{"compound": "In₄PdCe", "space_group": "Cmcm", "observed": "a = 4.535, b = 16.856, c = 7.308 Å (single crystal, single-crystal X-ray diffraction, on the paper's own axes)", "method": "DFT-PBEsol", "lattice constant a [Å]": 4.512, "lattice constant b [Å]": 16.80, "lattice constant c [Å]": 7.180, "density [g/cm³]": 8.613, "mean distance to the nearest neighbour [Å]": 2.795, "shortest distance between two atoms [Å]": 2.626}
{"compound": "CdAg₂SiSeTe₃ (010)", "space_group": "Cm", "system": "film 8.8 angstroms in thickness", "method": "HISS+SOC", "electron affinity [eV]": 4.13}